GGA-PBE gives SnGeSi2O8 [C2, No. 5] (+2.4% biaxial strain in the (100) plane) a computed band gap of 3.31 eV. HSE06@PBE predicts that Zn3S2Se [P3m1, No. 156] has a computed band gap of 2.50 eV. PBEsol+D3(BJ) predicts that alpha-aluminium has a bulk modulus of 92 GPa. In the lab, it shows a bulk modulus of 70 GPa (approximate). PET-OMAD-S+D3(BJ) (machine-learned potential) predicts that beta-SbO2 [C2/c] has a lowest optical phonon at the zone centre (negative if imaginary) of 79.11 cm⁻¹. SevenNet-l3i5 (machine-learned potential) gives CoCu [Pm-3m, No. 221] a formation energy of 0.24 eV/atom. GGA-PBEsol predicts that Sc3Ga5BAl3N12 [P31m, No. 157] (-3% biaxial strain in the (10-10) plane) has a computed smallest direct gap of 2.198 eV. SCAN predicts that Ti2PbC [P6_3/mmc, No. 194] has a density of states within about 0.2 eV of the Fermi level of 0.489 states/eV per atom. AM05 predicts that MnCoNi2 [F-43m, No. 216] has a volume of 10.9 Å³/atom. GGA-PBE gives rhombohedral GaLaO3 a volume of 12.2 Å³/atom. In experiments on it, the volume is 11.91 Å³/atom (diffraction). GGA-PBEsol gives manganese(II) titanate [Imma, No. 74] (remark: not the ground state; doubtful: the gap is so narrow that the bands may be inverted) an electron effective mass of 0.82 m_e. PBE+D3(BJ) gives AgAuS [Fddd, No. 70] a formation energy of -0.03 eV/atom. EAM (force field) gives Pt2AuAg [Pmm2, No. 25] a shear modulus (Hill average) of 48.31 GPa, a Young's modulus (Hill average) of 134.4 GPa, a Poisson's ratio (Hill average) of 0.391, a longitudinal speed of sound in a polycrystal of 3.834 km/s, a transverse speed of sound in a polycrystal of 1.623 km/s and an elastic Debye temperature of 218.1 K. HSE06@PBE predicts that AgInAsCl [I2_12_12_1, No. 24] (+2% biaxial strain in the (001) plane, other dimensions held) has a computed smallest direct gap of 1.192 eV. BLYP gives hexagonal close-packed lanthanum metal (-0.8% biaxial strain in the (0001) plane) a density of states within about 0.2 eV of the Fermi level of 2.129 states/eV per atom, a mean Fermi velocity of 3.222 10⁵ m/s, an energy relative to the unstrained cell of 0.685 meV/atom and a mean in-plane stress, positive in tension of -0.477 GPa. GGA-PBE predicts that VGeSi [F222, No. 22] (+2.4% biaxial strain in the (010) plane) has a volume of 14.3 Å³/atom. DFT-LDA predicts that Cs2AgYF6 [I4/mmm] has a volume of 18.1 Å³/atom. GGA-PBEsol predicts that Y2ScAlN4 [R3m, No. 160] (+1.5% shear strain between [1-100] and [11-20]) (remark: doubtful: the gap is so narrow that the bands may be crossed or inverted) has a computed band gap of 0.14 eV. GGA-PBEsol predicts that VFeC [P3m1, No. 156] (-0.8% uniaxial strain along [0001]) (remark: doubtful) has a density of states within about 0.2 eV of the Fermi level of 0.975 states/eV per atom and a spin polarisation near the Fermi level of 11.70 %. PET-OMAD-S+D3(BJ) (machine-learned potential) predicts that KLi4NbO5 [P-1, No. 2] has a volume of 10.3 Å³/atom. SCAN predicts that SnGe4Si [P2_1, No. 4] (remark: doubtful: it includes the strain energy of another functional's geometry) has a formation energy of 0.05 eV/atom. GGA-PBE gives Ni5Ga3Sn2 [Cmcm, No. 63] a volume of 14.6 Å³/atom. PBEsol+D3(BJ) predicts that 2H delafossite silver aluminum oxide (+1.5% biaxial strain in the (0001) plane) has an electron effective mass of 0.50 m_e. rigid-ion Morse (force field) gives BaCaTi2O6 [P4/mmm, No. 123] (+0.75% biaxial strain in the (001) plane) an energy relative to the unstrained cell of 1.061 meV/atom and a mean in-plane stress, positive in tension of 1.847 GPa. WC predicts that AgCrSe2 [R3m] (spins ferromagnetic) (remark: doubtful: it includes the strain energy of another functional's geometry) has a formation energy of -0.32 eV/atom.